First-principles data

LAK gives YSc2InN4 (space group P2/m) (+3.6% biaxial strain in the (001) plane) a cell volume per atom of 13.6 Å3/atom.

PET-OMat-S (machine-learned potential) predicts that MnCoC2O6 (space group R-3) has a cell volume per atom of 10.2 Å3/atom.

MACE-MPA-0 (machine-learned potential) gives trigonal GeVCSn (space group P3m1) a cell volume per atom of 18.1 Å3/atom.

SevenNet-l3i5 (machine-learned potential) gives hexagonal In₂ZrN₂S₂ (space group P6̄m2) a cell volume per atom of 18.1 Å3/atom.

PBEsol+D3(BJ) gives trigonal Al₃P₂As (space group P3m1) a cell volume per atom of 20.8 Å3/atom.

PBE+D3(BJ) predicts that 15R-ZnS has a cell volume per atom of 19.8 Å3/atom. As measured, it has a volume of 19.85 Å³/atom (15-layer polytype, diffraction).

PET-OMat-S (machine-learned potential) gives fcc Ti a cell volume per atom of 17.2 Å3/atom. When Ti (P63/mmc) is measured, the volume is 17.64 Å³/atom (diffraction).

CHGNet 0.3.0 (machine-learned potential) predicts that β-WP₂ (-1% biaxial strain in the (100) plane) has a cell volume per atom of 14.9 Å3/atom. Measurements on unstrained WP2 (Cmc21) find a volume of 14.64 Å³/atom (diffraction).

PET-OMat-S (machine-learned potential) predicts that monoclinic Ti₃IrSi₄ (space group Pm) (+1.6% biaxial strain in the (001) plane) has a cell volume per atom of 14.7 Å3/atom.

PBE gives cubic Sr₂NbInO₆ (space group Fm3̄m) (at 4.5 GPa) a cell volume per atom of 13.6 Å3/atom. Experimentally, Sr2NbInO6 (P21/c) at ambient pressure has a volume of 13.36 Å³/atom (diffraction).

LDA predicts that monoclinic VMo₃Te₂S₆ (space group Pm) has a cell volume per atom of 18.7 Å3/atom.

PBE predicts that NbTe4 (space group P4/mcc) has a cell volume per atom of 30.3 Å3/atom. Measurements on NbTe4 (P4/mcc) find a volume of 28.88 Å³/atom (diffraction).

PBE gives orthorhombic tridymite (SiO2) (space group C2221) (+0.75% uniaxial strain along [100]) a cell volume per atom of 15.8 Å3/atom. Measurements on unstrained SiO2 (C2221) find a volume of 15.08 Å³/atom (diffraction).

PBE+D3(BJ) predicts that TiSSe (space group P3m1) has a cell volume per atom of 19.7 Å3/atom.

PBEsol gives cubic Al₃BN₄ (space group P4̄3m) (+2.4% biaxial strain in the (001) plane) a cell volume per atom of 9.4 Å3/atom.

LDA predicts that tetragonal Ba₂ZrTiO₆ (space group P4/mmm) has a cell volume per atom of 13.4 Å3/atom.

PBE+D3(BJ) gives monoclinic Mg₇ZnO₈ (space group P2/m) (at 1.5 GPa) a cell volume per atom of 9.4 Å3/atom.

PBE gives tetragonal MoCo₄Ni₃ (space group P4̄m2) a cell volume per atom of 11.3 Å3/atom.

PBEsol predicts that tetragonal PtPd₂NiSi₄ (space group P4mm) has a cell volume per atom of 13.5 Å3/atom.

MACE-MPA-0 (machine-learned potential) predicts that Ga5AlN6 (space group P3m1) (-0.5% uniaxial strain along [11-20]) has a cell volume per atom of 11.5 Å3/atom.

PBEsol predicts that orthorhombic Ba₂LaCu₃O₇ (space group Pmmm) has a cell volume per atom of 13.6 Å3/atom.

MEAM (force field) gives Nb (space group Im-3m) (at 4 GPa) a cell volume per atom of 17.6 Å3/atom. As measured, Nb (Im-3m) at ambient pressure has a volume of 18.07 Å³/atom (diffraction).

PBEsol predicts that trigonal CdZnS₂ (space group P3m1) (+1.2% biaxial strain in the (0001) plane) has a cell volume per atom of 22.6 Å3/atom.

r2SCAN+rVV10 gives SnCdSeTe (space group Pm) a cell volume per atom of 27.6 Å3/atom.

PBEsol predicts that Mg4HfSnO8 (space group P2/m) has a cell volume per atom of 11.2 Å3/atom.

PET-MAD-S 1.6 (machine-learned potential) predicts that tetragonal Sr₂ZnN₂ (space group I4/mmm) (-1% biaxial strain in the (001) plane) has a cell volume per atom of 18.6 Å3/atom. As measured, unstrained Sr2ZnN2 (I4/mmm) has a volume of 19.24 Å³/atom (diffraction).

PBEsol predicts that 2H-BaMnO₃ (space group P6₃/mmc) (remark: not the ground state) has a cell volume per atom of 13.5 Å3/atom. In experiments on it, the volume is 13.54 Å³/atom (diffraction).

CHGNet 0.3.0 (machine-learned potential) predicts that rhombohedral HfTiCSi (space group R3m) has a cell volume per atom of 14.5 Å3/atom.

PBEsol gives CoNiSi4 (space group R-3m) (-1% uniaxial strain along [11-20]) a cell volume per atom of 12.6 Å3/atom.

PET-OMat-S (machine-learned potential) predicts that tetragonal Fe₆CoPt (space group P4/mmm) (-0.5% biaxial strain in the (001) plane) has a cell volume per atom of 12.3 Å3/atom.

GFN1-xTB (tight binding) predicts that rhombohedral Ti₄WC₂N₃ (space group R3m) has a cell volume per atom of 9.1 Å3/atom.

PBE predicts that orthorhombic InAlPSb (space group Pmm2) has a cell volume per atom of 28.0 Å3/atom.